DFT results

According to GW (G₀W₀@r2SCAN), Au₂GeS₃ in Cc, #9 has a calculated Eg (direct) of 0.904 eV.

At the r2SCAN meta-GGA level, the lead tantalum oxide Pb₂TaO₄ in I4/mmm, #139 (at 2 GPa) (remark: doubtful: two programs disagree under PBEsol) shows a lattice parameter c of 13.30 Å.

According to DFT (PBEsol), Y₂PdAl₆ intermetallic in P3̄m1, #164 has an electronic DOS in a window of about ±0.2 eV centered on the Fermi energy of 0.477 states/eV per atom, a polycrystalline shear modulus in the Voigt-Reuss-Hill approximation of 43.85 GPa, a Young's modulus (Voigt–Reuss–Hill average) of 113.3 GPa, an elastic stiffness c11 of 163.8 GPa, an elastic stiffness c12 of 43.29 GPa and an elastic stiffness c13 of 69.90 GPa.

According to r2SCAN+D3(BJ), TiPtSe₃Te in P3m1, #156 has an E_f of -0.8 eV/atom.

At the DFT-LDA level, NiSc₂SiO₆ in R3̄, #148 shows a calculated bandgap of 1.2 eV.

At the HISS level, Ba₂NaIn intermetallic in Immm, #71 shows an electronic DOS in a window of about ±0.4 eV centered on the Fermi energy of 0.793 states/eV per atom.

At the DFT (PBEsol) level, the yttrium cobalt platinum boride Y₂CoPtB in P4/mmm, #123 (+1.5% biaxial strain in the (110) plane) (remark: without LO-TO splitting) shows a top zone-centre optical mode of 722 1/cm.

At the PET-OMat-S (machine-learned potential) level, the cadmium mercury zinc telluride CdHgZn₂Te₄ in Cm, #8 (-1% uniaxial strain along [100]) (remark: without LO-TO splitting) shows a top zone-centre optical mode of 169 1/cm.

According to DFT (PBEsol), the strontium tantalum niobium oxide Sr₂TaNbO₇ in Cm, #8 (-4.5% biaxial strain in the (001) plane) has a low-frequency dielectric constant of 9.

According to DFT (PBEsol), the rubidium niobium selenide Rb₃NbSe₄ in I4̄3m, #217 (remark: doubtful: the cell is unstable against strain in DFT) has an elastic stiffness c11 of 35.81 GPa, an elastic stiffness c12 of 3.87 GPa and an elastic stiffness c44 of -5.35 GPa.

According to HSE06 hybrid DFT, the gallium aluminum nitride GaAl₃N₄ in P4̄m2, #115 (+2% biaxial strain in the (100) plane) has a calculated Eg (direct) of 4.341 eV. Measurements on Al0.75Ga0.25N (alloy, wurtzite, P63mc) find a band gap of 5.25 eV (film, 300 K, deep-UV photoluminescence).

According to vdW-DF3-opt2, the cesium rubidium sodium antimonide CsRb₂Na₃Sb₂ in R3̄m, #166 has an average volume per atom of 42 Å³ per atom.

According to r2SCAN meta-GGA, the copper silicide Cu₇Si in Fm3̄m, #225 has an a-axis lattice constant of 7.168 Å, a ρ of 8.528 g cm⁻³, an average nearest-neighbor distance of 2.534 Å, a shortest bond length from Si to its first coordination sphere of 2.534 Å and a distance from Si to its farthest first-shell neighbor of 2.534 Å.

According to SG4, CdAl2SeTe3 in P1 has an E_f of -0.4 eV/atom.

At the HSE06+BSE level, the sodium strontium thallium chloride NaSr₂TlCl₆ in R3, #146 shows an Eb (lowest direct exciton) of 1.027 eV, an energy of the lowest optically active exciton of 4.384 eV and an index of refraction n at a wavelength of 589 nm accounting for electron-hole attraction of 1.879.

At the DFT (PBEsol) level, Zr4VCr3Ge4 in C2/m (remark: doubtful: two programs disagree under PBEsol) shows a maximum local spin moment of 1.062 μB.

At the r2SCAN meta-GGA level, CuSO₄ in I4̄, #82 (on the lattice of AgSO4) shows a net magnetization of 0.2 μB/atom.

At the SevenNet-l3i5 (machine-learned potential) level, BiScO₂S in P4mm, #99 shows an average volume per atom of 18 Å³ per atom.

At the r2SCAN meta-GGA level, TaV5Rh2 in P-4m2 shows an a-axis lattice constant of 4.802 Å, a lattice parameter c of 4.866 Å, a ρ of 9.494 g cm⁻³ and an average nearest-neighbor distance of 2.472 Å.

According to r2SCAN meta-GGA, the manganese ruthenium phosphide MnRuP₄ in P2/m, #10 (remark: doubtful) has an E_f of -0.5 eV/atom.

At the PET-OMat-S (machine-learned potential) level, In₂S₂Se in Cc, #9 shows a lowest Γ-point phonon frequency excluding acoustic modes (imaginary reported as negative) of 41.18 1/cm.

At the rev-vdW-DF2 level, CaLa2GeN in P4/mmm (remark: doubtful: it includes the strain energy of another functional's geometry) shows an E_f of -1.0 eV/atom.

At the DFT (PBEsol) level, the cadmium zinc telluride Cd₃Zn₂Te₅ in Imm2, #44 shows a lowest Γ-point phonon frequency excluding acoustic modes (imaginary reported as negative) of 30.76 1/cm.

According to DFT (PBEsol), the aluminum oxide Al₂O₃ in P6₃/mmc, #194 has an average volume per atom of 9 Å³ per atom. Measurements on Al2O3 (R-3c) find a volume of 8.50 Å³/atom (diffraction).

According to r2SCAN meta-GGA, the rubidium potassium bismuth fluoride RbKBi₂F₈ in C2/m, #12 has a mean bond length between the Bi site and its 4 nearest neighbours of 2.326 Å.

According to MACE-MPA-0 (machine-learned potential), the yttrium lutetium silver oxide YLuAgO₂ in I4mm, #107 has a lowest Γ-point phonon frequency excluding acoustic modes (imaginary reported as negative) of 62.32 1/cm.

At the DFT (PBEsol) level, SrZn₅ intermetallic in P6/mmm, #191 shows a lowest Γ-point phonon frequency excluding acoustic modes (imaginary reported as negative) of 58.64 1/cm.

According to WC, HfHgCu4 in F-43m has an E_f of -0.3 eV/atom.

At the DFT-LDA level, BaCaMg intermetallic in I4mm, #107 shows an electronic DOS in a window of about ±0.2 eV centered on the Fermi energy of 1.070 states/eV per atom and a Fermi velocity averaged over the Fermi surface of 3.237 10⁵ m/s.

At the HSE06 hybrid DFT level, Ge₂Si₅C in Pmm2, #25 (remark: doubtful) shows a calculated Eg (direct) of 0.312 eV.

At the optB86b-vdW level, PtAl₅ intermetallic in C2/m, #12 shows an electronic DOS in a window of about ±0.2 eV centered on the Fermi energy of 0.335 states/eV per atom.

According to TM, the titanium indium nitride Ti₂In₂N in R3̄m, #166 has an electronic DOS in a window of about ±0.2 eV centered on the Fermi energy of 0.524 states/eV per atom.